We ran DFT (LDA) on UHg2 [P6/mmm] (+1.2% biaxial strain in the (0001) plane) and found that its density of states within about 0.2 eV of the Fermi level is 1.839 states/eV per atom, its mean Fermi velocity is 1.759 10⁵ m/s, its spin polarisation near the Fermi level is 60.74 % and its largest spin moment on one atom is 2.484 μB. When ZrNbSe4 [P2/m, monoclinic] (-3% [001] uniaxial strain) is calculated with r2SCAN+rVV10, the density of states within about 0.2 eV of the Fermi level is 0.419 states/eV per atom, the energy relative to the unstrained cell is 8.508 meV/atom and the uniaxial stress, positive in tension is -3.753 GPa. We ran DFT-r2SCAN on Cs4CuHgAs2 [C2/m, monoclinic] and found that its mean distance from the Hg site to its 2 nearest neighbours is 2.596 Å. We ran AM05 on ReMn2Ga [Fm-3m, cubic] and found that its formation energy is -0.09 eV per atom. We ran revTPSS on rock-salt SnS [Fm-3m] (at 1.5 GPa) and found that its volume is 23.7 Å³ per atom. Experimentally, SnS (Fm-3m) at ambient pressure has a volume of 24.39 Å³/atom (diffraction). When okayamalite (Ca2B2SiO7) is calculated with DFT-HSE06, the calculated band gap is 7.70 eV. When InGa5P2Sb4 [P3m1, trigonal] is calculated with DFT-r2SCAN, the formation energy is -0.21 eV per atom. We ran CHGNet 0.3.0 (machine-learned potential) on KMoOsO6 [P-31m, trigonal] and found that its highest zone-centre vibration of the computed cell is 621.1 cm⁻¹ and its energy relative to the P312 order is -3.464 meV/atom. We ran DFT-PBEsol on SrCu4Sn2 [I4/mcm] and found that its formation energy is -0.25 eV per atom. We ran DFT-r2SCAN on LaAuO2 [Pnnm, orthorhombic] (+1.5% (010) biaxial strain) and found that its energy relative to the unstrained cell is 3.526 meV/atom and its mean in-plane stress, positive in tension is 2.369 GPa. We ran DFT-HSE06 on AgHg2GaTe4 [I-42m, tetragonal] (-1.5% (001) biaxial strain) and found that its calculated smallest direct gap is 0.552 eV, its energy relative to the unstrained cell is 2.222 meV/atom and its mean in-plane stress, positive in tension is -0.710 GPa. When ZrIr2Co [P4/mmm, tetragonal] (-2.4% (100) biaxial strain) is calculated with DFT-HSE06, the volume is 14.0 Å³ per atom. We ran r2SCAN+rVV10 on MnPtSe3S [Pm, monoclinic] (moments aligned in the same direction) and found that its magnetic moment is 0.50 μB per atom. When Pb2CGe [R3m, rhombohedral] (-0.75% [0001] uniaxial strain) is calculated with r2SCAN+rVV10, the calculated band gap is 0.00 eV. When Zr8Au2GaPd [P422, tetragonal] is calculated with DFT-PBEsol, the volume is 20.1 Å³ per atom. We ran DFT-HSE06 on α-PbO2-type germanium dioxide (-3% biaxial strain in (010), no Poisson relaxation) and found that its calculated band gap is 5.01 eV. In experiments on unstrained GeO2 (amorphous), the optical gap is 5.6 eV (absorption edge, fused glass). When Ag5Al4 [I4/mmm, tetragonal] is calculated with EAM (force field), the bulk modulus is 107 GPa. We ran r2SCAN+rVV10 on Fe2Cr3O12 [P21/c] (on the lattice of Fe2Se3O12) and found that its largest spin moment on one atom is 3.947 μB. We ran SCAN on MgAl2Se2Te2 [C2, monoclinic] and found that its volume is 29.0 Å³ per atom. We ran DFT-PBEsol on copper nickel tin sulfide [Fmm2, orthorhombic] and found that its density is 4.892 g/cm³, its mean distance to the nearest neighbour is 2.233 Å, its lattice constant a is 7.473 Å, its lattice constant b is 7.484 Å, its lattice constant c is 10.50 Å and its mean distance from the Ni site to its 4 nearest neighbours is 2.176 Å. When Ruddlesden-Popper strontium orthotitanate (+4.5% [110] uniaxial strain) is calculated with GW (G0W0 from PBEsol), the calculated smallest direct gap is 3.907 eV. When CrIr2Ni9 [P4/mmm, tetragonal] is calculated with DFT-r2SCAN, the magnetic moment is 0.95 μB per atom. We ran vdW-DF-cx on Mo3WO12 [Cm] and found that its calculated smallest direct gap is 1.616 eV. When wurtzite mercury sulfide is calculated with DFT-PBEsol, the energy relative to the R3m structure is 0.02 meV/atom. When CaEu2Al6Ge6 [P-31m, trigonal] is calculated with DFT-PBEsol, the volume is 21.3 Å³ per atom. We ran PET-OMat-S (machine-learned potential) on MnCo2Ni9 [P4/mmm, tetragonal] and found that its lowest optical phonon at the zone centre (negative if imaginary) is 109.6 cm⁻¹. We ran DFT (LDA) on Co3Al [P4/mmm] (remark: doubtful) and found that its mean Fermi velocity is 1.770 10⁵ m/s. When Au2ZnGa3 [Pn-3m, cubic] is calculated with OFR2 (remark: doubtful), the density of states within about 0.4 eV of the Fermi level is 0.348 states/eV per atom. We ran DFT-r2SCAN on Zr3WSe6 [R-3, rhombohedral] and found that its formation energy is -1.19 eV per atom. We ran MACE-MPA-0 (machine-learned potential) on Sr3Mg2As4 [C2/m] and found that its formation energy is -0.98 eV per atom. We ran DFT-PBEsol on NaAu3HfTe4 [P-43m, cubic] (+3.6% biaxial strain in (001), no Poisson relaxation) and found that its hole mass (harmonic mean over directions) is 0.325 m_e, its energy relative to the unstrained cell is 19.55 meV/atom and its mean in-plane stress, positive in tension is 2.690 GPa. When Co2NiPd [P4/nmm, tetragonal] is calculated with DFT-r2SCAN, the volume is 11.9 Å³ per atom.